First-principles data

As measured, MnB4 (C2/m) has a volume of 7.33 Å³/atom (diffraction). Calculations on MnB4 in Pnnm with r2SCAN yield a volume per atom of 7.2 Å³/atom. Calculations on DySb2AsSe6 in P21/m with r2SCAN+rVV10 yield a volume per atom of 26.3 Å³/atom. Calculations on InSb3S6 in P21/m with r2SCAN+rVV10 yield a volume per atom of 24.9 Å³/atom. As measured, SF7B (Pnma) has a volume of 13.77 Å³/atom (diffraction). With r2SCAN+rVV10, we obtain for SF7B in P23 a volume per atom of 14.6 Å³/atom. Calculations on CdHgLi2Rb2S4 in P-4m2 with r2SCAN yield a volume per atom of 24.4 Å³/atom. Measurements on CoCuO2 (R-3m) find a volume of 10.05 Å³/atom (diffraction). With r2SCANh, we obtain for CoCuO2 delafossite a volume per atom of 9.7 Å³/atom. With r2SCAN+rVV10, we obtain for BiLi2SbSe4 in P2/m a volume per atom of 23.4 Å³/atom. With r2SCAN, we obtain for SnTi3N in Cmcm a volume per atom of 14.9 Å³/atom. With r2SCAN+U+rVV10, we obtain for VWCl6 in P-31m a volume per atom of 24.6 Å³/atom. With r2SCAN+U, we obtain for TiNbO4 in Pc a volume per atom of 11.3 Å³/atom. With r2SCAN, we obtain for BP3O6N2 in P1 a volume per atom of 11.5 Å³/atom. With r2SCAN, we obtain for Sc4Ca2SiSe5 in P2/m a volume per atom of 22.1 Å³/atom. With r2SCAN+U, we obtain for WRuO4 in Pnc2 a volume per atom of 10.6 Å³/atom. With r2SCAN+rVV10, we obtain for Pd3Se4 in C2/m a volume per atom of 19.4 Å³/atom. Calculations on Nb2TiS9 in P21/m with vdW-DF-cx yield a volume per atom of 17.6 Å³/atom. Calculations on CaSrGe3 in Pnma with PBEsol yield a volume per atom of 23.8 Å³/atom.